Crystal  Symmetry  Case  observed  Theory  Remark  Volume [Å³/atom]
hexagonal SrZn₅  P6/mmm  -  SrZn5 (Pnma): volume 19.59 Å³/atom (diffraction)  PBEsol  -  17.8
rhombohedral NaInSe₂  R-3m  at 1 GPa  NaInSe2 (R-3m) at ambient pressure: volume 23.79 Å³/atom (diffraction)  LDA  -  22.7
orthorhombic SiS₂  Ibam  (100)-plane biaxial strain: -1.2%  unstrained SiS2 (Ibam): volume 24.65 Å³/atom (diffraction)  PBE+D3(BJ)  -  23.2
trigonal HfZrCN  P3m1  -  -  PBEsol  -  12.1
tetragonal RuRh  P4/mmm  -  -  optB86b-vdW  -  13.7
CsCl-type TiOs  -  -  volume 14.47 Å³/atom (diffraction)  PET-MAD-S 1.6 (machine-learned potential)  -  14.7
B1 ZnO  -  -  ZnO (P63mc): volume 11.90 Å³/atom (293 K, diffraction)  PET-OMAD-S (machine-learned potential)  -  9.7
O3-NaRhO₂  -  (11-20)-plane biaxial strain: +2%  unstrained NaRhO2 (R-3m): volume 10.75 Å³/atom (diffraction)  PBEsol  -  11.1
tetragonal Ti₂Ag  I4/mmm  -  -  PET-OMat-S (machine-learned potential)  -  17.3
delafossite CuAlO₂  R-3m  -  volume 10.04 Å³/atom (diffraction)  PET-OMat-S+D3(BJ) (machine-learned potential)  -  9.9
rock-salt CaS  -  -  volume 23.03 Å³/atom (diffraction)  SevenNet-l3i5 (machine-learned potential)  -  23.4
rock-salt ScN  Fm-3m  (001)-plane biaxial strain: -1.2%  unstrained ScN (Fm-3m): volume 11.46 Å³/atom (diffraction)  r2SCAN  -  11.2
tetragonal InAl₂As₂Sb  I-4m2  -  -  PBE  -  27.8
C15 LaMg₂  Fd-3m  -  volume 28.14 Å³/atom (diffraction)  PBE  -  28.3
orthorhombic Ag₂SiO₃  Cmcm  -  Ag2SiO3 (P212121): volume 13.35 Å³/atom (diffraction)  PET-OMAD-S (machine-learned potential)  -  14.2
tetragonal In₂NAs  P-4m2  -  -  PET-OMAD-S (machine-learned potential)  -  21.2
breithauptite (NiSb)  P6₃/mmc  at 10 GPa  NiSb (P63/mmc) at ambient pressure: volume 17.28 Å³/atom (diffraction)  LDA  -  15.6
VMo2B6  R-3m  -  -  PBE  -  8.5
cubic BAs  F-43m  -2.4% biaxial strain in the (111) plane  unstrained BAs (F-43m): volume 13.63 Å³/atom (diffraction)  PBE  -  13.4
rock-salt TaC  -  uniaxially strained by +3.6% along [001]  unstrained TaC (Fm-3m): volume 11.04 Å³/atom (diffraction)  PBE  -  11.5
tetragonal Ge₅Sn  I-4m2  -  -  PBEsol  -  24.7
fluorite-type AuGa₂  -  -  volume 18.57 Å³/atom (diffraction)  PBEsol  -  18.8
TiP-type ZrAs  -  (0001)-plane biaxial strain: +1.2%  unstrained ZrAs (P63/mmc): volume 20.16 Å³/atom (diffraction)  r2SCAN  -  20.8
trigonal BeZnS₂  P3m1  (0001)-plane biaxial strain: -3%  -  PBE  -  16.5
hexagonal ordered Na₁.₅Li₁.₅Sb  P-6m2  -  -  PET-OMAD-S (machine-learned potential)  -  24.4
tetragonal NaZnSb  P4/nmm  at 1 GPa  NaZnSb (P4/nmm) at ambient pressure: volume 24.61 Å³/atom (diffraction)  PBE+D3(BJ)  doubtful: the cell isn't fully relaxed  22.7
cubic ordered HgTe₀.₂₅Se₀.₇₅  P-43m  -  -  Stillinger-Weber (force field)  -  29.5
3C-SiC  -  uniaxially strained by -1% along [110]  unstrained SiC (F-43m): volume 10.35 Å³/atom (diffraction)  revPBE+D3(BJ)  -  10.1
A15 V₃Ir  Pm-3n  -  volume 13.70 Å³/atom (diffraction)  r2SCAN  -  13.5
tetragonal LiBSiO₄  I-4  (001)-plane biaxial strain: +0.8%  unstrained LiBSiO4 (I-4): volume 9.29 Å³/atom (diffraction)  PET-OMAD-S (machine-learned potential)  -  9.6
rock-salt SnTe  Fm-3m  -  volume 31.11 Å³/atom (diffraction)  PBEsol  -  31.1
tetragonal ordered Zr₀.₅Ti₀.₅O₂  I4₁/amd  -  -  rigid-ion Morse (force field)  -  12.4